Computed values

DFT (PBEsol) gives the (310) surface of Tb16AlP15 (Im-3m) a surface energy of 1.12 J/m2.
r2SCAN meta-GGA gives a neutral N vacancy defect (VN) in AcN2 (No. 15) a change in total supercell magnetisation on introducing a vacancy of 0.00 Bohr magnetons.
r2SCAN meta-GGA gives Nb3Co (No. 223) (remark: the magnetic order is undecided) a net magnetization of 0.00 μB per atom.
B3LYP predicts that La16Bi15AlO48 (No. 146) has a net magnetization of 0.00 μB per atom.
r2SCAN+rVV10 predicts that Ni2BiS (No. 51) has a volume of 17.6 Å3/atom.
r2SCAN meta-GGA gives interstitial Si (Si_i) in Cs2K2TeO5 (No. 136) a change in cell volume induced by one extra silicon atom of 52.3 Å³ and a M_tot(host cell + one Si atom) − M_tot(host cell) of 0.00 Bohr magnetons.
Experiment gives MgTe (P63mc) a formation enthalpy of -1.08 eV/atom (wurtzite (B4), 298 K). r2SCAN meta-GGA gives wurtzite MgTe (P63mc) a heat of formation of -1.06 eV atom⁻¹.
B3LYP gives LaLu7Bi8O32 (No. 79) a mass density of 9.26 g cm⁻³ and a formation energy with respect to competing phases of 64 meV per atom.
r2SCAN+rVV10 gives a neutral Te vacancy in DyBiTe3 (R3m) (Te-rich) an E_form of 2.13 eV.
r2SCAN meta-GGA predicts that Cr4Al13Si4 (No. 216) has a rigidity modulus of 81 GPa and a modulus of elasticity in tension of 198 GPa.
Measurements on CaAuBi (F-43m) find a volume of 26.80 Å³/atom (diffraction). r2SCAN+rVV10 predicts that CaAuBi (No. 186) has a volume of 25.7 Å3/atom.
r2SCAN meta-GGA predicts that Y2BiO2 (No. 139) has a rigidity modulus of 36 GPa and a modulus of elasticity in tension of 94 GPa.